Simulation summary

KAu2PSe4 [I222] by BEEF-vdW => B$_0$ 15 GPa
Mn$_3$FeNi$_2$Ge$_2$ [Fmmm] by PBEsol => magnetic moment 1.20 μB/atom
Sc$_6$Sn$_2$SiTe$_3$ [C2/m], external pressure of 0.5 GPa by PET-OMAD-S (machine-learned potential) => minimum optical phonon frequency ω$_{min}$ at the Γ point (imaginary modes negative) 64.45 cm^-1
Ta$_2$Pd [P4/nmm] by EAM (force field) (remark: without LO-TO splitting) => top zone-centre optical mode 158 cm^-1
YMgB$_4$ [P6/mmm], 1/1 SL by r2SCAN => phonon contribution to the basal-plane electrical resistivity at room temperature 27.06 micro-ohm cm, ρ$_c$ (phonon-limited, 300 K) 50.33 micro-ohm cm, e-ph coupling constant 0.572, 300 K electron mean free path 6.136 nm
SbInSe2 [Cm] by BEEF-vdW => heat of formation -0.31 eV per atom
ordered K$_{0.5}$Na$_{0.5}$CaClBr$_2$ [Amm2] by LDA => heat of formation -2.33 eV per atom
YInS$_2$ [P6$_3$/mmc] by rev-vdW-DF2 (remark: doubtful: it includes the strain energy of another functional's geometry) => heat of formation -1.63 eV per atom
RhNi2Ag3 [P4/mmm] by MACE-MPA-0 (machine-learned potential) => minimum optical phonon frequency ω$_{min}$ at the Γ point (imaginary modes negative) 68.08 cm^-1
Ca$_2$LaGaN [P4/mmm] by HSE06 => elastic constant C$_{33}$ 111.9 GPa, elastic constant C$_{44}$ 47.75 GPa, polycrystalline Poisson's ratio ν (Hill average) 0.241, longitudinal wave velocity of the polycrystalline aggregate 4.955 km/s, polycrystalline transverse sound velocity 2.895 km/s, θ$_D$ from the mean sound velocity 330.9 K
inverse Heusler Mn$_2$FeAl by LDA (remark: doubtful) => heat of formation -0.15 eV per atom
TiAgZnAl [Pmmm] by PBEsol => density of electronic states g(E) within roughly 0.2 eV on either side of the Fermi level 0.666 states/eV per atom, average Fermi velocity 3.910 10⁵ m/s, Voigt–Reuss–Hill shear modulus 49.03 GPa, VRH Young's modulus 129.2 GPa, polycrystalline Poisson's ratio ν (Hill average) 0.317, longitudinal wave velocity of the polycrystalline aggregate 5.244 km/s
TaCo2B2 [I4/mmm], -2.25% biaxial strain in the (110) plane by HSE06 (remark: without LO-TO splitting) => top zone-centre optical mode 725 cm^-1
HfZrTiTe$_5$S [P1] by r²SCAN+D3(BJ) => average distance from Te to its 3 nearest neighbors 2.854 Å
Cu$_2$Al [I4/mmm] by PBEsol => minimum optical phonon frequency ω$_{min}$ at the Γ point (imaginary modes negative) 195.3 cm^-1
BaAl2Te4 [P4/nbm] by PET-OMAD-S (machine-learned potential) => V/N 34.0 Å3/atom; vs experiment: volume = 34.77 Å³/atom (diffraction)